formula; symmetry; system; method; remark; result; experiment
YZrAs2; R-3m; -; DFT-PBEsol; -; Debye temperature (elastic) 371.3 K; -
In3Al2P2Sb3; R3m; -; GAM; -; lowest optical phonon frequency at Γ (imaginary shown as negative) 29.27 1/cm; -
AgSbSn; Amm2; -; DFT-PBEsol; -; lowest optical phonon frequency at Γ (imaginary shown as negative) 38.93 1/cm; -
CrVO4-type TlPO4; -; -; SOGGA11; -; volume 14.6 Å³ per atom; volume = 12.73 Å³/atom (diffraction)
W3N2; R-3c; -; DFT-r2SCAN; -; "crystallographic density Dx 16.87 g/cm^3; mean NN distance 2.088 angstrom; cell parameter a 5.004 angstrom; average nearest-neighbor distance at the 4-coordinate W site 2.131 angstrom"; -
RbBe2F5; C2; -; DFT-r2SCAN; -; distance from beryllium to the furthest atom in its first coordination sphere 1.577 angstrom; -
Mg2ScZrAu2Ag2; P-4m2; -; DFT-r2SCAN; -; "phonon-limited basal-plane resistivity at 300 K 29.63 uOhm cm; phonon-limited resistivity along the c axis at 300 K 25.73 uOhm cm; λep 0.525; electronic mean free path ℓ at 300 K 4.855 nm"; -
SnIn2Se4; R-3m; -; rVV10; -; bulk modulus B 39 GPa; -
CaO2; Cmcm; +1.5% biaxial strain in the (001) plane; DFT-PBEsol; without LO-TO splitting; highest phonon wavenumber at q = 0 (without LO–TO splitting) 888 1/cm; -
BaSnF6; Fm-3m; +0.8% (001) biaxial strain; DFT-r2SCAN; -; "total energy per atom referenced to zero strain 1.089 meV/atom; average in-plane stress (σxx + σyy)/2 (tensile > 0) 0.891 GPa"; -
hexagonal Sb2Te; -; +1% (0001) biaxial strain; BEEF-vdW; -; volume 34.4 Å³ per atom; -
ordered Ba0.75Ca0.25Se; Cmmm; -; DFT-PBEsol; doubtful; CBM effective mass 0.40 mₑ; -
Lu3AgO6; P2/m; -; MACE-MPA-0 (machine-learned potential); -; lowest optical phonon frequency at Γ (imaginary shown as negative) -147.1 1/cm; -
ZnAlAsS; R3m; -; MS-B86bl; -; volume 21.8 Å³ per atom; -
LaCo2Ge2; I4/mmm; fixed LaAu2Ge2 cell; DFT-r2SCAN; doubtful; "unscreened plasma energy averaged over polarisation directions 3.654 eV; free-carrier plasma energy in the ab plane 3.652 eV; unscreened plasma frequency along c 3.656 eV; direction-averaged resistivity scaling figure of merit (ρ0λ) 20.43 10⁻¹⁶ Ω m²; resistivity–mean free path product in the basal plane 19.21 10⁻¹⁶ Ω m²; ρλ along the c-axis 23.41 10⁻¹⁶ Ω m²"; -
Nb10CoRh; C2/m; -3% (100) biaxial strain; DFT-PBEsol; -; "DOS near EF (about ±0.4 eV) 0.871 states/eV per atom; total energy per atom referenced to zero strain 26.56 meV/atom; average in-plane stress (σxx + σyy)/2 (tensile > 0) -8.498 GPa"; -
MgCo3Al2; P4/mmm; -; DFT-r2SCAN; -; formation energy -0.26 eV/atom; -
Ca3AlO; Pm-3m; -; DFT-PBEsol; -; bulk modulus B 55 GPa; -
GaAl2N3; I-4m2; [100] axis strained uniaxially by +1.6%; GLLB-SC; -; calculated minimum direct band gap 4.962 eV; GaAl2N3 (alloy, P63mc): band gap = 4.87 eV (film, optical transmittance and reflectance)
Ti2Te5S; Pm; -; HSE06+D3(BJ); -; volume 23.5 Å³ per atom; -
Hf2CrN; Immm; -; DFT-PBEsol; -; "DOS near EF (about ±0.2 eV) 0.750 states/eV per atom; mean Fermi velocity ⟨vF⟩ 2.437 10⁵ m/s; spin polarization around the Fermi energy 2.96 %; polycrystalline shear modulus in the Voigt-Reuss-Hill approximation 83.37 GPa; isotropic Young's modulus in the Voigt–Reuss–Hill (VRH) scheme 216.7 GPa; maximum local spin moment 0.273 μ_B"; -
SrPdP; P-6m2; -; HISS; -; bulk modulus B 82 GPa; -
LiZnP; F-43m; at 3 GPa; DFT-PBEsol; -; volume 14.6 Å³ per atom; LiZnP (F-43m) at ambient pressure: volume = 16.08 Å³/atom (diffraction)
antiperovskite La3AlN; Pm-3m; -; DFT-r2SCAN; -; volume 26.5 Å³ per atom; -
Li2AgSbS4; I-42m; on the lattice of Li2AgAsS4; DD-RSH-CAM; -; calculated minimum direct band gap 3.216 eV; -
MgZnO2; P4/mmm; +1% uniaxial strain along [110]; evGW0@r2SCAN; -; calculated band gap 4.02 eV; MgZnO2 (alloy, P63mc): band gap = 4.5 eV (film)
Pb4STe3; C2/m; -; PET-OMat-S (machine-learned potential); -; formation energy -0.43 eV/atom; -
Ba2CaSnTe4; P2/m; -; DFT-PBEsol; doubtful; CBM effective mass 0.39 mₑ; -
Hf2InN; P6_3/mmc; -; DFT-r2SCAN; -; volume 16.7 Å³ per atom; -
Ca2SbF; Pmmn; -; DFT-HSE06; -; calculated band gap 1.59 eV; -
SrAuO2; R-3m; -; DFT (LDA); -; volume 18.7 Å³ per atom; -
Co2NiIn3; C2/m; -; PET-OMat-S (machine-learned potential); -; bulk modulus B 100 GPa; -